Computed values

Calculations on InGa2N3 in Imm2 with HSE06 hybrid DFT yield a calculated band gap of 1.85 eV.
Calculations on As2 Ge1 Te4 in R-3m with CAM-B3LYP yield a calculated band gap of 1.86 eV.
With WC, we obtain for Li1 Se2 Y1 in P3m1 a calculated band gap of 2.00 eV.
With PBE0, we obtain for Br2 Cl1 I3 Rb2 Zr1 in Cm a calculated band gap of 3.67 eV.
Calculations on Ca1 Ge1 Ni1 Si2 in I4mm with DFT-LDA yield a calculated band gap of 0.00 eV.
With HSE06 hybrid DFT, we obtain for Cd1 Cu2 Hf1 Se2 Te2 in Fmm2 (+1% (001) biaxial strain) a calculated band gap of 1.59 eV.
With HSE03, we obtain for Hf4 N1 in Pm-3m (-0.75% strain applied along the [001] axis) a calculated band gap of 0.00 eV.
Calculations on Al3 B1 P2 Sb2 in Cm with HSEsol+SOC (remark: doubtful) yield a calculated band gap of 0.23 eV.
Calculations on delafossite AgAlO2 in R-3m (+1.5% biaxial strain in the (10-10) plane, other dimensions held) with r2SCAN meta-GGA yield a calculated band gap of 1.69 eV. Experimentally, unstrained AgAlO2 (R-3m) has an optical gap of 3.6 eV (powder, diffuse reflectance).
With HSE06 hybrid DFT, we obtain for Ba1 F1 Sc1 Se2 in P4/mmm (lattice fixed to that of BaScS<sub>2</sub>F) a calculated band gap of 1.57 eV.
With HSE06 hybrid DFT, we obtain for Au2AgPd2Sn in P-4m2 (on the lattice of Au2AgIn2Sn) a calculated band gap of 0.00 eV.
Calculations on zinc blende SiGe with DFT-LDA yield a calculated band gap of 0.45 eV. Experimentally, Si0.5Ge0.5 (alloy, amorphous) has an optical gap of 1.45 eV (film, hydrogenated a-Si,Ge:H, about 50 at.% Ge, glow discharge, Tauc plot).